* AgInSe2 (silver indium diselenide) (space group R3m): HSE computed energy gap 0.00 eV [experimental value: AgInSe2 (chalcopyrite, I-42d): band gap 1.24 eV]
* La5Fe4AuAl15 (space group I4mm): GGA-PBE a 4.259 Å, length of lattice vector c 55.33 Å
* rock-salt lead(II) telluride, at a pressure of 1 GPa: GGA-PBE computed Eg (direct) 0.666 eV [experimental value: PbTe (rocksalt, Fm-3m) at ambient pressure: smallest direct gap 0.32 eV (300 K, direct)]
* InGaPSb (space group P3m1): LDA+SOC density of electronic states g(E) within roughly 0.2 eV on either side of the Fermi level 0.159 states/eV per atom, average band velocity magnitude at EF 3.353 10⁵ m/s
* ZrS2 (zirconium(IV) sulfide) (space group Fm-3m): WC average band velocity magnitude at EF 3.402 10⁵ m/s
* B2NP (space group P-6m2): LDA average volume per atom 11.7 Å3/atom
* Ni2ReSn (space group Fm-3m), same cell size and shape as Ni2MnSn: GGA-PBEsol net magnetization 0.27 μ_B/atom
* InGaTe2 (space group I222): PET-OMat-S (machine-learned potential) average volume per atom 31.3 Å3/atom
* Ta3NbC4 (space group Pm-3m): PET-OMat-S (machine-learned potential) bulk modulus B 311 GPa
* Ga4NP2As (space group R3m): GGA-PBE average volume per atom 19.2 Å3/atom
* BaSrTi2O6 (BST 50/50) (space group I4mm), biaxially strained by +1.2% in the (001) plane: GGA-PBEsol (remark: doubtful) hole effective mass mh* harmonically averaged over directions 1.147 m_0
* HfZr3S8 (space group Pmmm): rev-vdW-DF2 density of electronic states g(E) within roughly 0.4 eV on either side of the Fermi level 0.226 states/eV per atom
* TiNb2TaC4 (space group P2/m), +3.6% [010] uniaxial strain: GGA-PBEsol min. optical phonon freq. at Γ (imag. as negative) 124.2 1/cm
* Ge2SbScTe5 (space group P3m1): GGA-PBEsol average electron effective mass 0.34 m_0
* Al4PAs3 (space group Amm2): r²SCAN+rVV10 E_f -0.63 eV/atom
* NiAs-type SnCu: LDA average volume per atom 17.7 Å3/atom [experimental value: volume 19.33 Å³/atom (diffraction)]